According to BLYP, Al₂Te₃ (space group No. 146) (strained +1.5% in shear between [11̄00] and [0001]) (remark: doubtful) has a hole conductivity effective mass (directional harmonic mean) of 0.498 mₑ.
At the GGA-PBE level, body-centered cubic Pb shows an average volume per atom of 32.0 Å^3/atom. In experiments on Pb (Fm-3m), the volume is 30.33 Å³/atom (diffraction).
At the GGA-PBE level, an atomically thin sheet of SnZrSSe₃ (+3.6% uniaxial strain along the shortest lattice vector) shows a unit cell dimension a of 3.893 Å, a unit cell dimension b of 6.595 Å, a mean nearest-neighbour (NN) spacing of 2.631 Å, a thickness d from the bottommost to the topmost atom of 3.267 Å, a minimum distance from Zr to its nearest neighbors of 2.481 Å and a maximum distance from Zr to its first-shell neighbors of 2.808 Å.
At the SCAN level, Mo₄S₅SeTe₂ (space group No. 8) (ε_biax = +0.75% in the (100) plane) shows a calculated minimum vertical band gap of 0.645 eV.
According to PBEsol+U, Cd2MnTe3 (space group Cm) has a magnetic moment of 0.00 μB per atom.
According to GGA-PBEsol, Mn₄WVTi₂ (space group No. 166) has a density of states within about 0.2 eV of the Fermi energy of 0.605 states/eV per atom, a spin polarisation in the vicinity of the Fermi level of -17.36 % and a maximum local spin moment of 0.184 μB.
At the GGA-PBEsol level, Pb₃BaS₂Se₂ (space group No. 166) shows a crystallographic density D_x of 7.131 g/cc, a mean nearest-neighbour (NN) spacing of 3.032 Å, a unit cell dimension a of 4.322 Å, a lattice parameter c of 42.37 Å and a ⟨d⟩ from the Ba site to its 6 NNs of 3.198 Å.
According to GW (G₀W₀@PBE), TaYO₄ (space group No. 115) (pressurized to 12 GPa) has a calculated minimum vertical band gap of 4.044 eV. In the lab, TaYO4 (C2/c) at ambient pressure shows a band gap of 5.0 eV (transmittance).
At the GGA-PBEsol level, ordered Zr₀.₂₅Hf₀.₇₅N (space group No. 12) (constrained to the ZrTi₃N₄ lattice) shows a density of states within about 0.2 eV of the Fermi energy of 0.267 states/eV per atom.
At the GGA-PBE level, Sn₂CuAg₅ (space group No. 25) shows an average volume per atom of 18.9 Å^3/atom.
At the GGA-PBEsol level, an atomically thin sheet of NbNaCl₆ (-1.5% in-plane biaxial strain) (remark: without LO-TO splitting) shows an ω_max(Γ) of 408 cm-1.
According to GGA-PBE, Co₆FeMn (space group No. 123) (remark: doubtful) has a magnetic moment of 1.67 μB per atom.